Computed values

- InGa2AsNSb in P1, triclinic: DFT-PBEsol (remark: doubtful: it relaxed to a cell whose proportions differ from the given one's by over 8%) volume 21 Å³/atom
- HfTiSi2C4 in P3m1, trigonal: MS0 volume 12 Å³/atom
- Cd3In2GaSb3S3 in Cm: optPBE-vdW volume 31 Å³/atom
- Ba2Cu2Cd2S5 in C2/m, monoclinic: r²SCAN+rVV10 volume 23 Å³/atom
- half-Heusler TaFeSb: DFT-PBEsol volume 17 Å³/atom
- Nb4CN in P-3m1, trigonal: DFT-r2SCAN volume 14 Å³/atom
- Pt5Mg in P4/mmm, tetragonal: OFR2 volume 15 Å³/atom
- MgLi2SiTe4 in I-42m, tetragonal: DFT-r2SCAN volume 30 Å³/atom
- SrIrZnCd in Cm, monoclinic: DFT-PBEsol volume 24 Å³/atom
- MgAgBi in P6_3mc, hexagonal: mBEEF volume 24 Å³/atom
- germanium disulphide in I-42d, tetragonal: DFT-r2SCAN volume 24 Å³/atom; vs experiment: volume = 22.88 Å³/atom (diffraction)
- ZrNi2Si2 in I4/mmm: PET-OMat-S (machine-learned potential) volume 14 Å³/atom; vs experiment: volume = 13.61 Å³/atom (diffraction)
- RhNiCu in P3m1, trigonal: DFT-r2SCAN volume 12 Å³/atom
- Sn3GeTe4 in R3m, rhombohedral: DFT-r2SCAN volume 32 Å³/atom
- NaAg3ZrS4 in P-43m, cubic: MACE-MPA-0 (machine-learned potential) volume 26 Å³/atom
- SnGeAs2 in I-42d: PET-OMAD-S (machine-learned potential) (remark: doubtful: it relaxed to a cell whose proportions differ from the given one's by over 8%) volume 25 Å³/atom
- BaPtO3 in C2/m: r²SCAN-L volume 15 Å³/atom
- FeAsS in P21/c, at 4.5 GPa: DFT-r2SCAN volume 14 Å³/atom; vs experiment: FeAsS (P21/c) at ambient pressure: volume = 14.62 Å³/atom (diffraction)
- WVGe2Si2 in Cm: DFT-r2SCAN volume 14 Å³/atom
- SrCa3S4 in P4/mmm: DFT-PBEsol volume 24 Å³/atom
- B2NSb in R3m, rhombohedral: DFT-PBEsol volume 12 Å³/atom
- Li2MgCd in Fm-3m, cubic: DFT (LDA) volume 17 Å³/atom
- RuCoNi2Si8 in P4/mmm, tetragonal: mBEEF volume 13 Å³/atom
- TiPd5Zn in P4/mmm, tetragonal: DFT-r2SCAN volume 15 Å³/atom